Calculated properties

At the GGA-PBEsol level, Pd4Zn5 in I4/mmm shows a ΔE_f of -0.4 eV/atom. According to WC, MoS4Se2V2 in P3m1 has an electronic DOS in a window of about ±0.2 eV centered on the Fermi energy of 0.466 states/eV per atom, a spin polarization near E_F of -34.15 % and a max. atomic spin moment m_s of 0.598 μB. According to r²SCAN, AsC4Cr6P3Ti2 in Cm (remark: doubtful) has a ΔE_f of -0.4 eV/atom. At the r²SCAN level, BiSc4Se3 in P2/c shows an average volume per atom of 22 Å³ per atom. According to GGA-PBEsol, Ni2NpSi2 in I4/mmm (under biaxial strain of +0.75% in the (110) plane) has a unit-cell parameter a of 3.868 Å, an average nearest-neighbor distance ⟨d_NN⟩ of 2.425 Å, a distance from Si to its farthest first-shell neighbor of 2.393 Å and an ε_zz (z normal to the (110) plane) of -0.740 %. Experiment gives unstrained Ni2NpSi2 (ThCr2Si2 type, I4/mmm) a = 3.935, c = 9.466 Å. According to r²SCAN, CdPb2S5Sn2 in R-3m has a ΔE_f of -0.6 eV/atom. According to PBEsol+SOC, Hf2Rh3 in I4/mmm has an electronic DOS in a window of about ±0.2 eV centered on the Fermi energy of 0.592 states/eV per atom. According to mBEEF, Ba2S2Te2Zr in I4/mmm has an average volume per atom of 32 Å³ per atom. At the PBEsol+SOC level, CoRuSi in P4/nmm (under biaxial strain of +3% in the (001) plane) shows an electronic DOS in a window of about ±0.2 eV centered on the Fermi energy of 1.077 states/eV per atom, a max. atomic spin moment m_s of 0.556 μB and a highest atom-resolved orbital moment m_L in absolute value of 0.024 μB. At the SevenNet-l3i5 (machine-learned potential) level, BLiSe2 in I-42d (remark: without LO-TO splitting) shows a highest Γ-point phonon frequency of 616 cm⁻¹. At the SevenNet-0 (machine-learned potential) level, Au2O4PTl in I-42m shows a lowest zone-center optical phonon frequency (negative if imaginary) of -75.73 cm⁻¹. At the HSEsol level, Co2Fe3Mn6Ni in Cm (Cm configuration, 33% heteroatomic pairs) (remark: doubtful: it includes the strain energy of another functional's geometry) shows a ΔE relative to the Cm ordered structure (67% unlike pairs) of -0.405 meV per atom. At the GGA-PBEsol level, Li2MgI4 in Cmmm shows an average volume per atom of 30 Å³ per atom. According to PBEsol+DMFT, Co3Ni2Pt in P2/m (+0.75% [010] uniaxial strain) has a highest long-lived on-site d-electron moment in the paramagnetic (PM) phase of 1.133 μB, a maximum instantaneous local moment of a d shell of 1.722 μB and a m*/m_band of 2.540. At the BEEF-vdW level, Fe2InO in I4_1/amd (remark: not the ground state) shows a ΔE_f of -0.2 eV/atom. According to HSE, Ga3La3Pd2Rh in P-62m has an electronic DOS in a window of about ±0.2 eV centered on the Fermi energy of 0.444 states/eV per atom. According to r²SCAN, Pb3PdSr in I4mm has a D_calc of 9.262 g cm⁻³, an average nearest-neighbor distance ⟨d_NN⟩ of 2.904 Å, a unit-cell parameter a of 5.009 Å, a c lattice constant of 11.66 Å and an avg. 1NN shell distance (Pb site) of 2.743 Å. At the rev-vdW-DF2 level, osmium tetroxide in I-42m (under 1 GPa) shows an average volume per atom of 15 Å³ per atom. Experimentally, OsO4 (C2) at ambient pressure has a volume of 16.43 Å³/atom (diffraction). At the GGA-PBEsol level, CoPtRu5Ta5 in Imm2 shows a theoretical bandgap of 0.0 eV. According to PET-MAD-S 1.6 (machine-learned potential), Hf2Ir3MoTi2 in I-4m2 has a ΔE_f of -0.8 eV/atom. According to WC, AlCrF6 in R-3 has a lowest zone-center optical phonon frequency (negative if imaginary) of 121.8 cm⁻¹. According to MACE-MPA-0 (machine-learned potential), Ca2CuO8Si2Sr in P-3m1 has an average volume per atom of 12 Å³ per atom. At the GGA-PBEsol level, C6Mn23 in Fm-3m (under 1.5 GPa) (remark: doubtful) shows a ν (Hill average) of 0.269, a longitudinal wave speed c_L in a polycrystal of 7.532 km/s, a transverse elastic wave velocity in the polycrystal of 4.234 km/s and a Debye characteristic temperature from elastic data of 669.0 K. According to SevenNet-l3i5 (machine-learned potential), Lu2MgSe6Si in R-3 has a ΔE_f of -1.1 eV/atom.